Calculated properties

Crystal, Symmetry, Case, experimental value, Theory, Remark, Result
intermetallic Al₅Co₂MnNi₂, P4/mmm, -, -, MACE-MPA-0 (machine-learned potential), -, V/N 12.0 Å^3/atom
Sr₂TiSnO₆ (strontium titanium tin oxide), P4/mbm, -, -, PBE, -, calculated band-gap energy 2.03 eV
TlCu4S3, P4/mmm, -, -, WC, doubtful: it includes the strain energy of another functional's geometry, formation energy from the elements -0.23 eV/atom
InGa₂Sb₃ (indium gallium antimonide), P3m1, -, -, PET-OMat-S (machine-learned potential), -, V/N 32.2 Å^3/atom
AlGaNP, Pmm2, "+1% equibiaxial strain in (010), other strain components zero", -, LDA, doubtful, "near-Fermi-level density of states (DOS, window half-width ≈ 0.2 eV) 0.037 states/eV per atom"
VTe₂ (vanadium telluride), -, "isolated sheet, at the lattice parameters of CrTe₂", -, PBE, -, "near-Fermi-level density of states (DOS, window half-width ≈ 0.4 eV) 0.867 states/eV per atom; maximum spin magnetic moment on a single atom 1.516 Bohr magnetons"
B₄Al₂Sb₂PN₃, Pm, -, -, PBEsol, -, "near-Fermi-level density of states (DOS, window half-width ≈ 0.4 eV) 0.157 states/eV per atom"
WMoSe₄ (tungsten molybdenum selenide), P6̄m2, "-3.6% equibiaxial strain in (0001), other strain components zero", "unstrained WMoSe4 (alloy, P63/mmc): smallest direct gap 1.56 eV (optical absorption at room temperature)", HSE06@PBE, "doubtful: the step to a band edge, which was taken from another method's bands, may not hold here", calculated smallest direct gap 2.075 eV
PbSi₂N₄, Cc, -, -, MACE-MPA-0 (machine-learned potential), -, compression modulus 162 GPa
orthorhombic MgSiN₂, Pna2₁, uniaxial strain ε = +2.4% along [010], -, PBEsol, -, V/N 10.7 Å^3/atom
Zn₃LuPAs₂, P6̄m2, uniaxial strain ε = +1% along [0001], -, rev-vdW-DF2, -, hole effective mass m_h* harmonically averaged over directions 0.112 m_e; strain energy E_s 1.086 meV/atom; uniaxial stress (tension positive) 1.345 GPa
Li₃AgAuCl₅ (lithium silver gold chloride), Imm2, -, -, vdW-DF2, -, hole effective mass m_h* harmonically averaged over directions 2.140 m_e
NaLaHf₂Te₆ (sodium lanthanum hafnium telluride), Amm2, -, -, RPBE, -, "near-Fermi-level density of states (DOS, window half-width ≈ 0.2 eV) 0.130 states/eV per atom"
2H-SiC, P6₃mc, -, "SiC (3C, F-43m): smallest direct gap 6.0 eV (298 K)", PBE+D3, -, calculated smallest direct gap 3.952 eV
intermetallic BaCaMn₂Bi₄, P4mm, "+2% equibiaxial strain in (100), other strain components zero", -, SevenNet-l3i5 (machine-learned potential), not the ground state, strain energy E_s 4.938 meV/atom; average in-plane stress (tensile positive) 1.254 GPa
intermetallic Cu₂AuSn, Fm3̄m, -, -, PET-OMat-S (machine-learned potential), -, V/N 16.2 Å^3/atom